Computed values

Formula  Space group  System  Theory  Remark  Result  observed
AsGa  -  (110) plane strained biaxially by -1.5%  MACE-MPA-0 (machine-learned potential)  -  volume 23.2 Å^3/atom  unstrained AsGa (F-43m): volume = 22.59 Å³/atom (diffraction)
orthorhombic C4MnTm2  #72  -  PBE  4f levels left out  calculated k-mesh bandgap (can be wider than the actual bandgap, values under 0.1 eV given as 0) 0.00 eV  -
rock-salt InN  Fm-3m  -  TPSS  without LO-TO splitting  highest-frequency Γ mode without LO–TO splitting 289 cm⁻¹  InN (F-43m): highest zone-centre phonon = 457 cm⁻¹ (film, Raman scattering)
Se2V  -  2D slab  PBE  -  average nearest-neighbor distance ⟨d_NN⟩ 2.506 Å; vertical height h between the lowest and highest atoms 3.201 Å; cell length a 3.340 Å; average V-site bond length (6 nearest neighbors) 2.506 Å  -